formula  symmetry  case  functional  remark  result  measured
potassium tungsten oxide (K2WO4)  C2/m, #12  -  B3LYP  -  lattice constant a 12.536 Å; lattice constant b 6.278 Å; lattice constant c 7.676 Å; cell angle β 116.37 degrees  a = 12.39, b = 6.105, c = 7.56 Å (crystal structure determination, on the paper's own axes)
pyrite-type RuS2  -  using the r²SCAN-relaxed structure  HSE06 with spin-orbit coupling  -  calculated least direct gap 1.99 eV  smallest direct gap 1.85 eV
cubic Laves phase Al2La  Fd-3m, #227  -  PBE0  -  lattice constant a 8.134 Å  a = 8.145 Å (C15 Cu2Mg type)
CeB6  Pm-3m  -  RPBE  -  volume 10.2 Å³ per atom  volume 10.14 Å³/atom (298 K, diffraction)
Ba2NiWO6  Fm-3m  -  optB88-vdW  -  longitudinal speed of sound 5.53 km/s; transverse speed of sound 3.04 km/s; Debye temperature 425 K  -
MnWO4  P2/c  -  revPBE  -  electronic permittivity 6.69  electronic permittivity 5.59 (monoclinic wolframite-type, single crystal, along a, 10 K, polarized infrared reflectivity)
AlB2-type B2Zr  -  -  BEEF-vdW  -  elastic constant C33 431 GPa; elastic constant C44 255 GPa; elastic constant C66 254 GPa  C33 436 GPa (single crystal, 300 K, rectangular parallelepiped resonance), C44 247.5 GPa (single crystal, 300 K), C66 255.4 GPa (single crystal, 300 K, rectangular parallelepiped resonance)
RbTiO(AsO4)  Pna21  -  r2SCAN0  of the electrons alone, at long wavelengths  refractive index 1.78; birefringence 0.0787  refractive index 1.8379 (at 633 nm, middle principal value), size of the birefringence 0.0782 (at 1064 nm)
rubidium iron molybdenum oxide (RbFeMo2O8)  P-3m1, #164  -  optB86b-vdW  -  volume 17.3 Å³ per atom  -
CuO4S  Pnma, #62  -  RPBE  it relaxed far from the starting structure  lattice constant a 8.191 Å; lattice constant b 7.226 Å; lattice constant c 5.479 Å  a = 8.396, b = 6.676, c = 4.827 Å (single crystal, 100 K, single-crystal X-ray diffraction, on the paper's own axes)
F12H24N6O12S3Sb4  P3, #143  -  revPBE+D3  -  lattice constant a 17.167 Å; lattice constant c 7.565 Å  a = 16.993, c = 7.514 Å (trigonal, single crystal, 153 K, X-ray diffraction)
NaO6ScSe2  Pnma, #62  -  LAK  -  lattice constant a 12.872 Å; lattice constant b 5.505 Å; lattice constant c 8.176 Å  a = 12.807, b = 5.465, c = 8.141 Å (298 K, diffraction, on the paper's own axes)